Simulation summary

Al4Cr (Im-3m, cubic) was studied in HSE06 (remark: doubtful: the gap is so narrow that the bands may be inverted), where its electron effective mass equals 0.09 m_e.

Within r²SCAN+rVV10, Zr3S5Se (R3, rhombohedral) is found to have a volume of 23.4 Å³/atom.

In3AlAsSb3 (Amm2) was studied in MS-PBEl, where its formation energy equals -0.16 eV/atom.

Ca2AlBiO6 (R3) was studied in PBEsol, where its shear modulus (Hill average) equals 59.21 GPa, its Young's modulus (Hill average) equals 154.1 GPa, its elastic constant C11 equals 239.9 GPa, its elastic constant C12 equals 117.0 GPa and its elastic constant C13 equals 73.07 GPa.

Within HISS, Au2Zn (Cmc21) is found to have a density of states within about 0.2 eV of the Fermi level of 0.220 states/eV per atom.

Within r2SCAN, 1T-PdSe2 (P-3m1) (at 5 GPa) is found to have a computed band gap of 0.00 eV. Experiment gives PdSe2 (layered pentagonal, Pbca) at ambient pressure a band gap of 0.5 eV (optical transmission and reflection).

Within HSE06, CaBa2Te3 (P-3m1, trigonal) is found to have a computed band gap of 2.24 eV.

Cr2Ba3S6 (I4/mmm, tetragonal) was studied in PBEsol, where its volume equals 24.0 Å³/atom.